We ran HISS on ordered CdSe₀.₈Te₀.₂ (#160) and found that its calculated smallest direct gap is 1.168 eV. When CdSe0.8Te0.2 (alloy, P63mc) is measured, the band gap is 1.56 eV (film, optical absorption).